Computed values

r2SCAN meta-GGA gives ordered Mo0.5W0.5Rh3 in P-6m2 a formation energy of -0.3 eV per atom.
DFT-LDA gives CaZnGe in P63/mmc a formation energy of -0.6 eV per atom.
MS-PBEl gives Sc3Ir2Ag in P4/mmm a formation energy of -0.8 eV per atom.
PET-OMat-S (machine-learned potential) predicts that Ti3Ru3IrRh2Al3 in Imm2 has a formation energy of -1.0 eV per atom.
r2SCAN meta-GGA predicts that InSn in P4/mmm has a formation energy of 0.1 eV per atom.
r2SCAN meta-GGA predicts that WC-type ZrSe has a formation energy of -1.6 eV per atom.
WC predicts that MgHg2Se2Te in Cm (remark: doubtful: it includes the strain energy of another functional's geometry) has a formation energy of -0.5 eV per atom.
rVV10 predicts that Po3TeSe8 in P2/m has a formation energy of -0.1 eV per atom.
SG4 gives ordered CdPbAs0.5PSb0.5 in C2 a formation energy of 0.2 eV per atom.
r2SCAN+D3(BJ) predicts that LiH2N in P-421m has a formation energy of -0.6 eV per atom. Experimentally, LiH2N (I-4) has a formation enthalpy of -179 kJ/mol (at 298 K, from a table of selected values).
r2SCAN+D3(BJ) predicts that ordered Cd0.5Hg0.5S0.25Se0.75 in P3m1 has a formation energy of -0.5 eV per atom.
r2SCAN+rVV10 gives CaIrB in P-6m2 a formation energy of -0.6 eV per atom.